PET-OMAD-S (machine-learned potential) gives NaMoSO (R3m) an atomic volume of 13.3 Å³ per atom. Experimentally, Ba5P4 (Pnma) has a volume of 32.10 Å³/atom (diffraction). DFT-PBEsol predicts that Ba5P4 (Pnma) has an atomic volume of 31.7 Å³ per atom. DFT-r2SCAN predicts that TiOHCl (Pmm2) (remark: doubtful) has an atomic volume of 13.0 Å³ per atom. GFN1-xTB (tight binding) gives W3TaS4Se4 (P3m1) (-0.8% biaxial strain in the (0001) plane) an atomic volume of 17.5 Å³ per atom. DFT-PBE gives Cd3STe2 (Cm) (at 1 GPa) an atomic volume of 31.9 Å³ per atom. PET-OMat-S (machine-learned potential) gives MnPtTe2 (Imm2) (+3.6% biaxial strain in the (001) plane) an atomic volume of 22.9 Å³ per atom. DFT-PBE predicts that Si7C3 (R3m) (+0.75% biaxial strain in the (0001) plane) has an atomic volume of 13.6 Å³ per atom. SevenNet-l3i5 (machine-learned potential) gives PtCrO2 (C2/m) (+1.5% uniaxial strain along [001]) an atomic volume of 11.8 Å³ per atom. DFT-PBEsol gives Hf2ZrNbSe8 (P-4m2) an atomic volume of 22.4 Å³ per atom. DFT (LDA) predicts that NbMo2ReS8 (P-6m2) has an atomic volume of 17.0 Å³ per atom. SevenNet-0 (machine-learned potential) predicts that Pb2TiSnO6 (Pmm2) has an atomic volume of 13.8 Å³ per atom. GFN1-xTB (tight binding) gives Ti4CN3 (Pmmm) an atomic volume of 9.4 Å³ per atom.